Calculated properties

ZrIrSb (space group F-43m)
functional: r2SCAN
a: 6.330 angstrom
calculated density: 10.61 g/cm^3
average distance from each atom to its closest neighbor: 2.741 angstrom
experimental value: a = 6.292 Å (polycrystal, 295 K, X-ray diffraction)

triclinic tantalum diphosphide (TaP<sub>2</sub>) (space group P-1, No. 2)
functional: r2SCAN
a: 3.293 angstrom
cell length b: 4.726 angstrom
length of lattice vector c: 6.802 angstrom
calculated density: 8.434 g/cm^3
average distance from each atom to its closest neighbor: 2.455 angstrom
nearest-neighbor distance averaged over P atoms: 2.397 angstrom
experimental value: TaP2 (NbAs2 type, C2/m): density = 8.41 g/cm³

rhombohedral CaZrN<sub>2</sub> (space group R-3m, No. 166), (0001) in-plane biaxial strain of +0.5%
functional: r2SCAN
a: 3.330 angstrom
length of lattice vector c: 16.79 angstrom
calculated density: 4.922 g/cm^3
average distance from each atom to its closest neighbor: 2.324 angstrom
distance from calcium to the closest atom in its first coordination shell: 2.501 angstrom
first-shell Ca bond distance (max.): 2.501 angstrom

orthorhombic Cs<sub>2</sub>HgClBr<sub>3</sub> (space group Immm, No. 71), (100) in-plane biaxial strain of -0.5%
functional: r2SCAN
a: 5.545 angstrom
cell length b: 5.586 angstrom
length of lattice vector c: 17.47 angstrom
calculated density: 4.553 g/cm^3
average distance from each atom to its closest neighbor: 3.005 angstrom
distance from chlorine to the closest atom in its first coordination shell: 2.772 angstrom

monoclinic ScGaAl<sub>2</sub>N<sub>4</sub> (space group Pm, No. 6)
functional: r2SCAN
a: 5.079 angstrom
cell length b: 3.223 angstrom
length of lattice vector c: 5.665 angstrom
calculated density: 4.023 g/cm^3
average distance from each atom to its closest neighbor: 1.912 angstrom
β (conventional cell): 90.13 °

trigonal Sr<sub>3</sub>Ga<sub>3</sub>Ge<sub>2</sub>SbO<sub>14</sub> (space group P321, No. 150), (0001) in-plane biaxial strain of -1.5%
functional: r2SCAN
a: 8.254 angstrom
length of lattice vector c: 5.188 angstrom
calculated density: 5.224 g/cm^3
average distance from each atom to its closest neighbor: 1.890 angstrom
distance from gallium to the closest atom in its first coordination shell: 1.834 angstrom
first-shell Ga bond distance (max.): 1.860 angstrom

monoclinic CASN (CaAlSiN<sub>3</sub>) (space group P2<sub>1</sub>, No. 4)
functional: HSE06
a: 5.645 angstrom
cell length b: 5.035 angstrom
length of lattice vector c: 5.662 angstrom
calculated density: 3.257 g/cm^3
average distance from each atom to its closest neighbor: 1.867 angstrom
β (conventional cell): 119.6 °
experimental value: CaAlSiN3 (Cmc21): density = 3.26 g/cm³ (Eu2+-activated phosphor)

monoclinic Cd<sub>4</sub>SeTe<sub>3</sub> (space group Pm, No. 6), (001) in-plane biaxial strain of -0.5%
functional: HSE06
a: 7.433 angstrom
cell length b: 4.542 angstrom
length of lattice vector c: 7.945 angstrom
calculated density: 5.644 g/cm^3
average distance from each atom to its closest neighbor: 2.749 angstrom
distance from tellurium to the closest atom in its first coordination shell: 2.809 angstrom

Bi2STeCl2 (space group P3m1), +2% uniaxial strain along [0001]
functional: HSE06+D3
a: 4.128 angstrom
length of lattice vector c: 12.89 angstrom
calculated density: 5.660 g/cm^3
average distance from each atom to its closest neighbor: 2.872 angstrom
distance from sulfur to the closest atom in its first coordination shell: 2.728 angstrom
first-shell S bond distance (max.): 2.728 angstrom

cubic NbNi<sub>2</sub> (space group Fd-3m, No. 227)
functional: r2SCAN
a: 6.733 angstrom
calculated density: 9.154 g/cm^3
average distance from each atom to its closest neighbor: 2.517 angstrom

rhombohedral In<sub>3</sub>BAsSb<sub>3</sub> (space group R3m, No. 160)
functional: r2SCAN
a: 4.333 angstrom
length of lattice vector c: 43.17 angstrom
calculated density: 5.646 g/cm^3
average distance from each atom to its closest neighbor: 2.568 angstrom

tetragonal HgZnTe<sub>2</sub> (space group I-42d, No. 122), under 1.5 GPa pressure
functional: HSE06
a: 6.292 angstrom
length of lattice vector c: 12.51 angstrom
calculated density: 6.988 g/cm^3
average distance from each atom to its closest neighbor: 2.680 angstrom
distance from tellurium to the closest atom in its first coordination shell: 2.638 angstrom
first-shell Te bond distance (max.): 2.807 angstrom

orthorhombic AuP (space group Imma, No. 74)
functional: PBEsol
a: 3.247 angstrom
cell length b: 8.971 angstrom
length of lattice vector c: 5.534 angstrom
calculated density: 9.391 g/cm^3
average distance from each atom to its closest neighbor: 2.265 angstrom

Ca2MgTe3 (space group Immm)
functional: r2SCAN
a: 4.393 angstrom
cell length b: 6.294 angstrom
length of lattice vector c: 13.22 angstrom
calculated density: 4.426 g/cm^3
average distance from each atom to its closest neighbor: 3.068 angstrom
mean interatomic distance between tellurium and its 6 nearest neighbouring atoms: 3.125 angstrom

rhombohedral GaAlN<sub>2</sub> (space group R3m, No. 160), (0001) in-plane biaxial strain of -1%
functional: r2SCAN
a: 3.106 angstrom
length of lattice vector c: 15.43 angstrom
calculated density: 4.819 g/cm^3
average distance from each atom to its closest neighbor: 1.894 angstrom
distance from nitrogen to the closest atom in its first coordination shell: 1.880 angstrom
first-shell N bond distance (max.): 1.958 angstrom

NaH (space group Fm-3m)
functional: PBEsol
a: 4.791 angstrom
calculated density: 1.449 g/cm^3
average distance from each atom to its closest neighbor: 2.396 angstrom
experimental value: a = 4.89 Å (rock salt), density = 1.36 g/cm³ (rock-salt)

tetragonal V<sub>2</sub>Pt<sub>3</sub> (space group I4/mmm, No. 139)
functional: PBEsol
a: 2.694 angstrom
length of lattice vector c: 19.30 angstrom
calculated density: 16.29 g/cm^3
average distance from each atom to its closest neighbor: 2.645 angstrom

tetragonal SrMgPtGe<sub>2</sub> (space group I-4m2, No. 119)
functional: r2SCAN
a: 4.290 angstrom
length of lattice vector c: 11.13 angstrom
calculated density: 7.332 g/cm^3
average distance from each atom to its closest neighbor: 2.725 angstrom
distance from platinum to the closest atom in its first coordination shell: 2.624 angstrom
first-shell Pt bond distance (max.): 2.624 angstrom

tetragonal Ca<sub>2</sub>YZn<sub>3</sub> (space group P4/mmm, No. 123)
functional: r2SCAN
a: 3.609 angstrom
length of lattice vector c: 10.93 angstrom
calculated density: 4.259 g/cm^3
average distance from each atom to its closest neighbor: 3.108 angstrom

tetragonal B<sub>4</sub>P<sub>2</sub>AsSb (space group P-4m2, No. 115)
functional: r2SCAN
a: 3.368 angstrom
length of lattice vector c: 9.605 angstrom
calculated density: 4.600 g/cm^3
average distance from each atom to its closest neighbor: 2.035 angstrom

LaYPt2 (space group Amm2), +0.8% biaxial strain in the (001) plane
functional: r2SCAN
a: 4.560 angstrom
cell length b: 3.910 angstrom
length of lattice vector c: 10.71 angstrom
calculated density: 10.75 g/cm^3
average distance from each atom to its closest neighbor: 2.941 angstrom
distance from yttrium to the closest atom in its first coordination shell: 2.977 angstrom

trigonal In<sub>2</sub>Ga<sub>2</sub>PSb<sub>3</sub> (space group P3m1, No. 156)
functional: r2SCAN
a: 4.357 angstrom
length of lattice vector c: 14.40 angstrom
calculated density: 5.369 g/cm^3
average distance from each atom to its closest neighbor: 2.600 angstrom

Mg6NiPtPd4 (space group I4/mmm), -0.8% uniaxial strain along [001]
functional: r2SCAN
a: 4.272 angstrom
length of lattice vector c: 20.13 angstrom
calculated density: 7.463 g/cm^3
average distance from each atom to its closest neighbor: 2.705 angstrom
distance from platinum to the closest atom in its first coordination shell: 2.685 angstrom
first-shell Pt bond distance (max.): 3.021 angstrom

orthorhombic TaNi<sub>5</sub> (space group Cmmm, No. 65), (001) in-plane biaxial strain of -2.25%
functional: r2SCAN
a: 3.515 angstrom
cell length b: 10.36 angstrom
length of lattice vector c: 3.710 angstrom
calculated density: 11.65 g/cm^3
average distance from each atom to its closest neighbor: 2.444 angstrom
distance from tantalum to the closest atom in its first coordination shell: 2.476 angstrom

tetragonal Al<sub>5</sub>As<sub>4</sub>Sb (space group I-4m2, No. 119), +1% axial strain in the [001] direction
functional: r2SCAN
a: 4.076 angstrom
length of lattice vector c: 29.14 angstrom
calculated density: 3.818 g/cm^3
average distance from each atom to its closest neighbor: 2.492 angstrom
distance from aluminum to the closest atom in its first coordination shell: 2.476 angstrom
first-shell Al bond distance (max.): 2.621 angstrom

tetragonal IrCo<sub>2</sub>Al<sub>3</sub> (space group P4/mmm, No. 123)
functional: r2SCAN
a: 2.905 angstrom
length of lattice vector c: 8.590 angstrom
calculated density: 8.959 g/cm^3
average distance from each atom to its closest neighbor: 2.485 angstrom
mean interatomic distance between aluminum and its 14 nearest neighbouring atoms: 2.670 angstrom

Lu2O2Se (space group P-3m1)
functional: r2SCAN
a: 3.742 angstrom
length of lattice vector c: 6.681 angstrom
calculated density: 9.449 g/cm^3
average distance from each atom to its closest neighbor: 2.366 angstrom
mean interatomic distance between lutetium and its 4 nearest neighbouring atoms: 2.231 angstrom
experimental value: a = 3.741 Å (single crystal, 100 K, single-crystal X-ray diffraction)

Mg2YBiO6 (space group R3)
functional: r2SCAN
a: 5.405 angstrom
length of lattice vector c: 14.45 angstrom
calculated density: 6.027 g/cm^3
average distance from each atom to its closest neighbor: 2.071 angstrom

orthorhombic Be<sub>4</sub>SO<sub>3</sub> (space group Amm2, No. 38), (001) in-plane biaxial strain of -1%
functional: r2SCAN
a: 2.866 angstrom
cell length b: 6.619 angstrom
length of lattice vector c: 7.387 angstrom
calculated density: 2.752 g/cm^3
average distance from each atom to its closest neighbor: 1.681 angstrom
distance from beryllium to the closest atom in its first coordination shell: 1.590 angstrom

NiAs-type MgTe (space group P63/mmc)
functional: r2SCAN
a: 4.208 angstrom
length of lattice vector c: 6.865 angstrom
calculated density: 4.792 g/cm^3
average distance from each atom to its closest neighbor: 2.975 angstrom
mean interatomic distance between magnesium and its 6 nearest neighbouring atoms: 2.975 angstrom
experimental value: MgTe (phase not stated): density = 3.86 g/cm³

trigonal GaPbIO<sub>6</sub> (space group P312, No. 149)
functional: r2SCAN
a: 5.154 angstrom
length of lattice vector c: 5.437 angstrom
calculated density: 6.637 g/cm^3
average distance from each atom to its closest neighbor: 1.975 angstrom
distance from gallium to the closest atom in its first coordination shell: 1.985 angstrom
first-shell Ga bond distance (max.): 1.985 angstrom

WB4 (space group P63/mmc)
functional: r2SCAN
a: 2.950 angstrom
length of lattice vector c: 10.96 angstrom
calculated density: 9.135 g/cm^3
average distance from each atom to its closest neighbor: 1.823 angstrom